Simulation summary

[PET-OMAD-S (machine-learned potential)] orthorhombic Ga3P2As (No. 25): mean lattice thermal conductivity at 300 K = 27.50 W/(m K), mean lattice thermal conductivity at 300 K with a single isotope of each element = 28.09 W/(m K)
[DFT (r2SCAN)] CuAu-ordered copper indium diselenide, -1.5% (001) biaxial strain: mean lattice thermal conductivity at 300 K = 7.921 W/(m K), lattice thermal conductivity across the c axis at 300 K = 8.248 W/(m K), lattice thermal conductivity along the c axis at 300 K = 7.267 W/(m K), mean lattice thermal conductivity at 300 K with a single isotope of each element = 7.985 W/(m K) [expt.: unstrained CuInSe2 (I-42d): thermal conductivity = 0.086 W/(cm K) (273 K); unstrained CuInSe2 (chalcopyrite, I-42d): thermal conductivity = 3.7 W/(m K) (300 K)]
[PET-OMAD-S (machine-learned potential)] orthorhombic MgCdSSe (No. 25): mean lattice thermal conductivity at 300 K = 6.891 W/(m K), mean lattice thermal conductivity at 300 K with a single isotope of each element = 7.089 W/(m K)
[DFT (r2SCAN)] trigonal MgZnSe2 (No. 156), at p = 3 GPa: mean lattice thermal conductivity at 300 K = 12.83 W/(m K), lattice thermal conductivity across the c axis at 300 K = 13.81 W/(m K), lattice thermal conductivity along the c axis at 300 K = 10.88 W/(m K), mean lattice thermal conductivity at 300 K with a single isotope of each element = 13.62 W/(m K)
[DFT (r2SCAN)] orthorhombic BaMgO2 (No. 63): mean lattice thermal conductivity at 300 K = 6.920 W/(m K), mean lattice thermal conductivity at 300 K with a single isotope of each element = 6.996 W/(m K)
[DFT (r2SCAN)] tetragonal Na6S2Se (No. 139): mean lattice thermal conductivity at 300 K = 3.550 W/(m K), lattice thermal conductivity across the c axis at 300 K = 3.853 W/(m K), lattice thermal conductivity along the c axis at 300 K = 2.943 W/(m K), mean lattice thermal conductivity at 300 K with a single isotope of each element = 3.571 W/(m K)
[DFT (r2SCAN)] trigonal SrMg2N2 (No. 164): mean lattice thermal conductivity at 300 K = 11.80 W/(m K), lattice thermal conductivity across the c axis at 300 K = 13.27 W/(m K), lattice thermal conductivity along the c axis at 300 K = 8.854 W/(m K), mean lattice thermal conductivity at 300 K with a single isotope of each element = 12.00 W/(m K)
[PET-OMat-S (machine-learned potential)] wurtzite cadmium selenide (No. 186), -0.5% (10-10) biaxial strain: mean lattice thermal conductivity at 300 K = 8.431 W/(m K), lattice thermal conductivity across the c axis at 300 K = 8.312 W/(m K), lattice thermal conductivity along the c axis at 300 K = 8.670 W/(m K), mean lattice thermal conductivity at 300 K with a single isotope of each element = 8.620 W/(m K) [expt.: unstrained CdSe (hexagonal, P63mc): thermal conductivity = 0.09 W/(cm K), thermal conductivity = 6.9 W/(m K) (single crystal, along c); unstrained CdSe (hexagonal, point group 6mm, P63mc): thermal conductivity = 6.2 W/(m K) (single crystal, in the basal plane, 293 K)]
[r2SCAN+rVV10] hexagonal boron nitride, under uniaxial strain of +0.75% in the [1-100] direction (remark: doubtful): mean lattice thermal conductivity at 300 K = 260.4 W/(m K), lattice thermal conductivity across the c axis at 300 K = 387.2 W/(m K), lattice thermal conductivity along the c axis at 300 K = 6.718 W/(m K), mean lattice thermal conductivity at 300 K with a single isotope of each element = 319.7 W/(m K) [expt.: unstrained BN (hexagonal (α-BN), P63/mmc): thermal conductivity = 2.9 W/(m K) (along c); unstrained BN (hexagonal, P63/mmc): thermal conductivity = 60 W/(m K) (ceramic), thermal conductivity = 400 W/(m K) (in the basal plane, 298 K, bulk, approximate)]
[DFT (r2SCAN)] chalcopyrite-type CuPN2 (remark: doubtful: two programs disagree under PBEsol): mean lattice thermal conductivity at 300 K = 16.39 W/(m K), lattice thermal conductivity across the c axis at 300 K = 15.25 W/(m K), mean lattice thermal conductivity at 300 K with a single isotope of each element = 16.45 W/(m K)
[PET-OMat-S (machine-learned potential)] GeSi3 (C2/m): mean lattice thermal conductivity at 300 K = 52.78 W/(m K), mean lattice thermal conductivity at 300 K with a single isotope of each element = 58.63 W/(m K) [expt.: Si0.75Ge0.25 (alloy, amorphous): thermal conductivity = 0.76 W/(m K) (298 K, cross-plane, sputtered film)]
[PET-OMAD-S (machine-learned potential)] orthorhombic ScInN2 (No. 59), at p = 2 GPa: mean lattice thermal conductivity at 300 K = 11.23 W/(m K), mean lattice thermal conductivity at 300 K with a single isotope of each element = 11.24 W/(m K)
[PET-MAD-S 1.6 (machine-learned potential)] Ta2O5 (Pmmn), +2% uniaxial strain along [001]: mean lattice thermal conductivity at 300 K = 10.15 W/(m K), mean lattice thermal conductivity at 300 K with a single isotope of each element = 10.16 W/(m K) [expt.: Ta2O5 (phase not stated): thermal conductivity = 0.12 W/(m K) (cross-plane, 0.5-2.0 um sputtered film on silicon)]
[PET-OMat-S (machine-learned potential)] trigonal Cd3SSe2 (No. 156): mean lattice thermal conductivity at 300 K = 6.226 W/(m K), lattice thermal conductivity across the c axis at 300 K = 6.190 W/(m K), lattice thermal conductivity along the c axis at 300 K = 6.300 W/(m K), mean lattice thermal conductivity at 300 K with a single isotope of each element = 6.366 W/(m K)
[PET-OMAD-S (machine-learned potential)] Mg3Zn2O5 (R-3m), -0.8% biaxial strain in the (0001) plane: mean lattice thermal conductivity at 300 K = 9.663 W/(m K), lattice thermal conductivity across the c axis at 300 K = 11.20 W/(m K), lattice thermal conductivity along the c axis at 300 K = 6.586 W/(m K), mean lattice thermal conductivity at 300 K with a single isotope of each element = 9.929 W/(m K)
[DFT (r2SCAN)] hexagonal lithium peroxide (LiO) (No. 189), at p = 6 GPa: mean lattice thermal conductivity at 300 K = 12.58 W/(m K), lattice thermal conductivity across the c axis at 300 K = 11.46 W/(m K), lattice thermal conductivity along the c axis at 300 K = 14.82 W/(m K), mean lattice thermal conductivity at 300 K with a single isotope of each element = 12.67 W/(m K)
[DFT (r2SCAN)] rhombohedral CaSnTe2 (No. 166) (remark: doubtful): mean lattice thermal conductivity at 300 K = 1.727 W/(m K), lattice thermal conductivity across the c axis at 300 K = 1.687 W/(m K), lattice thermal conductivity along the c axis at 300 K = 1.809 W/(m K), mean lattice thermal conductivity at 300 K with a single isotope of each element = 1.748 W/(m K)
[DFT (PBEsol)] Si (P21/m), at 2 GPa (remark: doubtful: two programs disagree under PBEsol): mean lattice thermal conductivity at 300 K = 37.89 W/(m K), mean lattice thermal conductivity at 300 K with a single isotope of each element = 38.83 W/(m K) [expt.: Si (Fd-3m) at ambient pressure: thermal conductivity = 150 W/(m K) (bulk)]
[PET-MAD-S 1.6 (machine-learned potential)] fluorite thorium dioxide, at p = 9 GPa: mean lattice thermal conductivity at 300 K = 18.94 W/(m K), mean lattice thermal conductivity at 300 K with a single isotope of each element = 18.95 W/(m K) [expt.: ThO2 (cubic, Fm-3m) at ambient pressure: thermal conductivity = 10 W/(m K) (ceramic, 293 K)]
[DFT (PBEsol)] monoclinic CdHgZnSe3 (No. 8) (remark: doubtful: differences from other cells or methods may come from unequal k-meshes, smearings or other settings): mean lattice thermal conductivity at 300 K = 1.995 W/(m K), mean lattice thermal conductivity at 300 K with a single isotope of each element = 2.006 W/(m K)
[DFT (r2SCAN)] rhombohedral CdHgSe2 (No. 160) (remark: doubtful): mean lattice thermal conductivity at 300 K = 1.327 W/(m K), lattice thermal conductivity along the c axis at 300 K = 1.133 W/(m K), mean lattice thermal conductivity at 300 K with a single isotope of each element = 1.334 W/(m K)
[DFT (r2SCAN)] cubic SiGe3C4 (No. 215): mean lattice thermal conductivity at 300 K = 183.0 W/(m K)
[PET-OMAD-S (machine-learned potential)] trigonal CaCd2Sb2 (No. 164), at p = 6 GPa (remark: doubtful): mean lattice thermal conductivity at 300 K = 1.897 W/(m K), lattice thermal conductivity across the c axis at 300 K = 1.974 W/(m K), lattice thermal conductivity along the c axis at 300 K = 1.742 W/(m K), mean lattice thermal conductivity at 300 K with a single isotope of each element = 1.905 W/(m K) [expt.: CaCd2Sb2 (P-3m1) at ambient pressure: thermal conductivity = 1.06 W/(m K) (295 K, less the electrons' part, measured total less a negligible Wiedemann-Franz part)]
[PET-MAD-S 1.6+D3(BJ) (machine-learned potential)] layered lithium cobalt oxide (No. 166): mean lattice thermal conductivity at 300 K = 26.20 W/(m K), lattice thermal conductivity across the c axis at 300 K = 35.68 W/(m K), lattice thermal conductivity along the c axis at 300 K = 7.248 W/(m K), mean lattice thermal conductivity at 300 K with a single isotope of each element = 26.67 W/(m K) [expt.: thermal conductivity = 4 W/(m K) (polycrystal, 280 K, steady-state)]